CdCl2 in R-3m, +0.75% biaxial strain in the (0001) plane; rev-vdW-DF2; computed band gap: 3.21 eV [experiment: unstrained CdCl2 (R-3m): band gap 6.4 eV (single crystal, near-normal-incidence reflectance)]
Ni3PtCo2Fe6 in Pm, No. 6, +2.4% biaxial strain in the (001) plane, other dimensions held; PBE; computed band gap: 0.00 eV
MoZrHf2N4 in P-6m2, No. 187, P-6m2 order with 14% unlike pairs; PET-OMAD-S (machine-learned potential); bulk modulus: 256 GPa
KNaFeF4 in I4mm, at 9 GPa; PET-OMat-S (machine-learned potential); volume: 13.3 Å³ per atom
MnFe2 in C2/m, -2.4% biaxial strain in the (010) plane; PBEsol; net moment: 0.00 μB per atom
Ta3NbAs3P in C2, +2.4% biaxial strain in the (001) plane; PBE; volume: 17.9 Å³ per atom
RuTiTe in F-43m, No. 216, on the lattice of TiFeTe; r2SCAN; mean electron mass: 0.56 electron masses
TeO3 in R-3c, +3.38% shear strain between [0001] and [11-20]; r2SCAN; computed smallest direct gap: 1.931 eV
BaLi2S2 in P-3m1; PET-OMAD-S+D3(BJ) (machine-learned potential); energy of formation: -1.75 eV per atom
NbTaIn2P4Cl4, nanosheet; PBE (remark: doubtful); ionization potential: 6.14 eV
HgCs2O2 in I4/mmm, No. 139, -1% biaxial strain in the (001) plane; PBE; volume: 29.8 Å³ per atom [experiment: unstrained HgCs2O2 (I4/mmm): volume 27.46 Å³/atom (diffraction)]
WTi in Pm-3m, No. 221; PBEsol; density of states within about 0.2 eV of the Fermi level: 1.615 states/eV per atom; mean Fermi velocity: 4.610 10⁵ m/s
YIn2GaP4 in Pmm2; PBE (remark: doubtful); energy of formation: -0.31 eV per atom
SiC in P6_3/mmc, No. 194; PBEsol; density of states within about 0.2 eV of the Fermi level: 0.114 states/eV per atom; energy relative to the P3m1 structure: 707.6 meV/atom
Ta2Nb3N5 in P-6m2, -1.5% biaxial strain in the (0001) plane; PBE; lattice constant a: 2.913 Å; lattice constant c: 14.53 Å; density: 11.06 g/cm³; mean distance to the nearest neighbour: 2.219 Å; shortest distance from Nb to its first shell of neighbours: 2.221 Å; longest distance from Nb to its first shell of neighbours: 2.229 Å
GeSiCSn in P3m1, No. 156; r2SCAN+rVV10+SOC; density of states within about 0.4 eV of the Fermi level: 0.269 states/eV per atom